First-principles data

- hcp Mg [P63/mmc], at 4 GPa: PBEsol ρ_ph(300 K) in the ab plane 3.321 uOhm cm, 300 K lattice-scattering resistivity along c 2.961 uOhm cm, EPC constant λ 0.194, electronic mean free path at T = 300 K 31.47 nm [measured: Mg (P63/mmc) at ambient pressure: resistivity 3.94 μΩ cm (single crystal, along c, 300 K), electron–phonon coupling constant 0.35; Mg (hcp, P63/mmc) at ambient pressure: resistivity 4.48 μΩ cm (in the basal plane, 298 K)]
- Ti [#225]: PBEsol a 4.056 Å, ρ 4.765 g/cm³, average nearest-neighbour interatomic distance 2.868 Å [measured: Ti (P63/mmc): density 4.5 g/cm³ (wire); Ti (fcc, Fm-3m): a = 4.02 Å (film, nanostructure, nanocrystalline, initial growth stage, ion-beam sputtered)]
- GaAlP2 [P3m1]: RPBE lowest optical-branch frequency at the BZ center (negative for an imaginary mode) 92.80 cm⁻¹
- CuLaO2 [#12]: PBEsol (remark: doubtful: it relaxed to a cell whose proportions differ from the given one's by over 8%) polycrystalline shear modulus in the Voigt-Reuss-Hill approximation 26.85 GPa, polycrystalline Young's modulus (Hill) 74.49 GPa, elastic tensor component C11 165.2 GPa, elastic tensor component C12 71.21 GPa, elastic tensor component C13 80.67 GPa, elastic tensor component C33 205.0 GPa
- 4H-Ag [#194], started as P63/mmc: SCC-DFTB (tight binding) mean atomic volume 19.3 Å³/atom [measured: volume 18.04 Å³/atom (diffraction)]
- B6TaV2 [#166]: PET-OMAD-S (machine-learned potential) enthalpy of formation -0.75 eV/atom
- rutile F2Mg: PBE theoretical electronic band gap 7.04 eV [measured: band gap 12.4 eV (reflectance)]
- TiNbN2 [P-3m1]: AM05 theoretical electronic band gap 0.00 eV
- rock-salt SrTe [Fm-3m], -2% uniaxial strain along [001]: GW (G0W0 from PBE) theoretical smallest direct gap 3.430 eV [measured: unstrained SrTe (Fm-3m): smallest direct gap 3.6 eV (optical spectroscopy)]
- Ga2AlSb3 [I-4m2]: PBEsol elastic tensor component C33 80.77 GPa, elastic tensor component C44 38.19 GPa, isotropic Poisson ratio (VRH) 0.257, Vickers hardness (empirical model) 4.587 GPa, aggregate compressional wave velocity V_P 4.269 km s⁻¹, polycrystalline transverse sound velocity 2.440 km s⁻¹
- BN [#216], +3.6% uniaxial strain along [001], other dimensions held: PBE elastic strain energy 17.76 meV/atom, uniaxial stress (tension positive) 27.00 GPa
- sphalerite SeZn, -1% biaxial strain in the (001) plane: PBEsol ρ 5.417 g/cm³, average nearest-neighbour interatomic distance 2.431 Å, min. Zn–1NN distance 2.431 Å, first-shell Zn bond distance (max.) 2.431 Å, perpendicular strain ε_⊥ along the (001) normal 1.186 % [measured: unstrained SeZn (F-43m): density 5.27 g/cm³ (Irtran 4)]
- perovskite AlCTi3, -0.75% biaxial strain in the (001) plane: r²SCAN mean atomic volume 14.3 Å³/atom
- K2Te [Fm-3m], +1% biaxial strain in the (001) plane: PBE+D3 theoretical electronic band gap 2.17 eV
- C2VZr [#166]: r²SCAN mean atomic volume 10.9 Å³/atom
- B2 CuY: PBEsol density of states within about 0.2 eV of the Fermi energy 0.583 states/eV per atom, average band velocity magnitude at E_F 5.839 10⁵ m/s, polycrystalline shear modulus in the Voigt-Reuss-Hill approximation 37.83 GPa, polycrystalline Young's modulus (Hill) 97.62 GPa, elastic tensor component C11 123.3 GPa, elastic tensor component C12 54.74 GPa [measured: C11 113.4 GPa (300 K, experiment quoted from Morris et al. 2004), C12 48.4 GPa (300 K, experiment quoted from Morris et al. 2004)]
- NaCl-type SeSr, -1.6% uniaxial strain along [110]: r²SCAN+D3(BJ) mean atomic volume 30.1 Å³/atom [measured: unstrained SeSr (Fm-3m): volume 30.23 Å³/atom (diffraction)]
- LaAuGe [P63mc], +1.6% uniaxial strain along [0001], other dimensions held: PBEsol (remark: doubtful) density of states within about 0.2 eV of the Fermi energy 0.215 states/eV per atom
- wurtzite OZn: PBEsol polycrystalline shear modulus in the Voigt-Reuss-Hill approximation 39.45 GPa, polycrystalline Young's modulus (Hill) 108.6 GPa, elastic tensor component C11 203.1 GPa, elastic tensor component C12 126.7 GPa, elastic tensor component C13 112.0 GPa [measured: shear modulus 44.2 GPa, Young's modulus 123 GPa, C11 206 GPa (wurtzite, 298 K), C12 117.7 GPa (300 K), C13 104 GPa (zincite, single crystal, 298 K)]
- 2H-CuO2Y [#194]: PBEsol (remark: without LO-TO splitting) highest Γ-point phonon frequency 730 cm⁻¹
- rock-salt YS [Fm-3m], -1% uniaxial strain along [110]: PET-OMat-S (machine-learned potential) elastic strain energy 0.204 meV/atom, uniaxial stress (tension positive) -0.315 GPa
- zinc-blende BP [#216]: PBE mean atomic volume 11.8 Å³/atom [measured: volume 11.68 Å³/atom (diffraction)]
- AgIrRuTi [#156]: r²SCAN mean atomic volume 15.2 Å³/atom
- TiH2 [I4/mmm], on the lattice of ZrH2: PBEsol density of states within about 0.2 eV of the Fermi energy 0.383 states/eV per atom, average band velocity magnitude at E_F 2.386 10⁵ m/s
- kotulskite (PdTe) [#194], -1.2% uniaxial strain along [0001]: optB88-vdW density of states within about 0.2 eV of the Fermi energy 0.533 states/eV per atom, average band velocity magnitude at E_F 5.548 10⁵ m/s, elastic strain energy 0.885 meV/atom, uniaxial stress (tension positive) -1.051 GPa
- O8Pb3Si [#71]: PBEsol (remark: doubtful: the cell and its end members may not have kept one structure) mixing energy relative to PbO2 and SiO2 in the P42/mnm structure 122.4 meV/atom
- Al2CuRh [#225]: PET-OMAD-S (machine-learned potential) polycrystalline shear modulus in the Voigt-Reuss-Hill approximation 45.38 GPa, polycrystalline Young's modulus (Hill) 124.1 GPa, elastic tensor component C11 173.2 GPa, elastic tensor component C12 147.3 GPa, elastic tensor component C44 97.68 GPa, isotropic Poisson ratio (VRH) 0.367
- HfN2Ti [#187]: PBE (remark: doubtful: it includes the strain energy of another functional's geometry) enthalpy of formation -1.73 eV/atom
- Al2PSb [P-4m2], +2.4% uniaxial strain along [110], other dimensions held: PBEsol theoretical electronic band gap 0.48 eV
- AlB2-type MgB2 [P6/mmm], +1.6% uniaxial strain along [0001], other dimensions held: r²SCAN ρ_ph(300 K) in the ab plane 7.104 uOhm cm, 300 K lattice-scattering resistivity along c 7.185 uOhm cm, EPC constant λ 0.706, electronic mean free path at T = 300 K 17.29 nm [measured: unstrained MgB2 (P6/mmm): resistivity 9.6 μΩ cm (polycrystal, 300 K), electron–phonon coupling constant 0.89 (polycrystal, 87.7% dense, by McMillan's formula, McMillan formula with Tc = 39 K)]
- NTaW [#129]: PET-OMAD-S (machine-learned potential) (remark: without LO-TO splitting) highest Γ-point phonon frequency 615 cm⁻¹
- NaCl-type SbSc: PBEsol mean atomic volume 24.4 Å³/atom [measured: volume 25.14 Å³/atom (diffraction)]